DFT results

## C3H12AlN (R3m), +3.6% biaxial strain in the (11-20) plane
rVV10 results
remark: doubtful
orientationally averaged effective hole mass (harmonic average): 3.527 m0

## CsRbH2Cl4 (I422), at 1.5 GPa
hybrid DFT (HSE06) results
computed electronic band gap: 6.90 eV

## Ti4SiC3 (P6_3/mmc)
DFT (r2SCAN) results
theoretical density: 4.580 g cm⁻³
mean nearest-neighbour (NN) spacing: 2.185 Å
lattice parameter along the a axis: 3.075 Å
unit-cell edge length c: 22.63 Å
average Si-site bond length (12 nearest neighbors): 2.885 Å
expt.: density = 4.59 g/cm³ (theoretical density from lattice parameters), a = 3.07, c = 22.6 Å

## Cs3RbOBr2 (Immm)
DFT (r2SCAN) results
formation enthalpy: -1.69 eV/atom

## Sn3Zn2CdSe3Te3 (P31m)
HSE12s results
computed electronic band gap: 1.56 eV

## NbAl2Co (I4/mmm), AFM stacking of FM (001) layers
DFT (PBEsol) results
lattice parameter along the a axis: 3.800 Å
unit-cell edge length c: 7.931 Å
theoretical density: 5.969 g cm⁻³
mean nearest-neighbour (NN) spacing: 2.687 Å

## Si (C2/m)
GFN1-xTB (tight binding) results
atomic volume: 23.6 Å³ per atom
expt.: Si (Fd-3m): volume = 20.02 Å³/atom (300 K, diffraction)

## NaCaLuH6 (P-6), +1.6% biaxial strain in the (11-20) plane, other dimensions held
hybrid DFT (HSE06) results
mean nearest-neighbour (NN) spacing: 2.208 Å
min. H–1NN distance: 2.172 Å
maximum first-shell bond length around hydrogen: 2.640 Å